Computed values

Ag [R-3m], (0001) surface, 7.3 Å film
functional: rev-vdW-DF2
surface energy: 1.04 J m-2
measured: Ag (Fm-3m): mean surface energy = 1.14 J/m² (crystal-vapour)

Al$_{4}$P$_{3}$As [Amm2], Sn-for-P substitution (SnP) (site 2 of 2), substitution level 1/18
functional: DFT (LDA)
remark: doubtful: the moment doesn't fit the electron count, so bands are partly filled on this k-mesh
total magnetic moment per cell: 0.501 μB
largest local spin magnetic moment μ$_{spin}$: 0.191 μB

(111) Cu3Au-type PtCu$_{3}$ surface, 6.5 Å slab
functional: DFT-PBE
surface energy: 1.38 J m-2

TiSiC$_{2}$ [P3m1]
functional: GLLB-SC
average electron effective mass: 0.79 m₀

LaTe3, sheet
functional: DFT-PBE
mean density of states in a window of roughly ±0.4 eV centred on E$_{F}$: 0.269 states/eV per atom

alpha-SnO
functional: DFT (LDA)
mean density of states in a window of roughly ±0.2 eV centred on E$_{F}$: 0.035 states/eV per atom

SnGeSSe [Pm], neutral S on the Se site (SSe) (next to 2 Ge and 1 Sn), 32-atom simulation cell
functional: DFT-HSE06
theoretical width of the largest electronic gap close to E$_{F}$: 1.172 eV
theoretical highest occupied to lowest unoccupied eigenvalue gap: 1.172 eV

SiO2, (110) film, about 12 Å thick, with Se for the outermost O
functional: DFT-PBEsol
average distance from each atom to its closest neighbor: 1.815 Å
thickness t measured between outermost atomic centres: 13.03 Å
substituent–host nearest-neighbor distance in the film: 2.349 Å

(11-20) In$_{3}$PAs$_{2}$ surface [P3m1], 8.5 Å slab
functional: PET-OMat-S (machine-learned potential)
surface energy: 0.47 J m-2

wurtzite CdTe
functional: DFT (LDA)
remark: doubtful: it includes the strain energy of another functional's geometry
E$_{form}$: -0.31 eV per atom
measured: CdTe (ZnS type, F-43m): formation enthalpy = -24.33 kcal/mol, or -0.5275 eV/atom (298 K)

CsAlBr4 [Pnma]
functional: DFT-PBE
cell volume per atom: 41.8 Å^3/atom
measured: volume = 38.05 Å³/atom (293 K, diffraction)

HfZr3Se7S [C2]
functional: DFT (LDA)
cell volume per atom: 24.2 Å^3/atom

2H-ScCuO2 [P63/mmc], P substituting for O, 25% P
functional: DFT-PBEsol
unit cell dimension a: 3.218 Å
lattice parameter c: 12.39 Å
mean separation between the doped site and its nearest neighbour (NN): 2.121 Å
change in average atomic volume: 10.81 %

β-TaNO [P21/c], (001) surface, 7.7 Å film
functional: DFT-r2SCAN
IP: 7.17 eV

Ni$_{2}$V, (010)-oriented film, thickness ≈ 7 Å, Mo substituted for the outermost V
functional: DFT-PBE
average distance from each atom to its closest neighbor: 2.516 Å
thickness t measured between outermost atomic centres: 5.360 Å
substituent–host nearest-neighbor distance in the film: 2.522 Å

Al$_{8}$N$_{2}$As$_{4}$SbP [Fmm2]
functional: DFT-PBEsol
reciprocal of the direction-averaged inverse hole effective mass: 0.261 m₀
Al$_{4}$NAs$_{2}$Sb–Al$_{4}$NAs$_{2}$P mixing energy (Pmm2 endmembers as reference): 4.915 meV/atom